Simulation summary

Compound, Symmetry, System, experiment, Method, Remark, Result
monoclinic MgScAlHfN4, "P2/m, #10", -, -, SCAN, doubtful: it includes the strain energy of another functional's geometry, enthalpy of formation -1.69 eV atom⁻¹
tetragonal B2AsN, "P-4m2, #115", under 4 GPa, -, SG4, -, atomic volume 9.2 Å³/atom
Sn3NbS2Se3, P3m1, -, -, rVV10, -, lowest ω_opt(Γ) (< 0 if imaginary) 17.62 cm^-1
MgP2O6, P-31m, -, -, r²SCAN, -, atomic volume 8.7 Å³/atom
tetragonal LiBSe2, "I-42d, #122", under 4.5 GPa, -, r2SCAN0, -, calculated smallest direct gap 3.424 eV
orthorhombic Li2TiSe3, "Imm2, #44", -, -, GGA-PBEsol, doubtful, directional harmonic mean hole mass ⟨1/mh*⟩⁻¹ 1.397 m₀
CaIrSn, P4/nmm, -, -, r2SCAN+SOC, -, average DOS within approximately ±0.2 eV of the Fermi level 0.485 states/eV per atom
Ba2BiSbO6, R-3, -, volume = 15.66 Å³/atom (diffraction), PET-OMAD-S (machine-learned potential), -, atomic volume 15.6 Å³/atom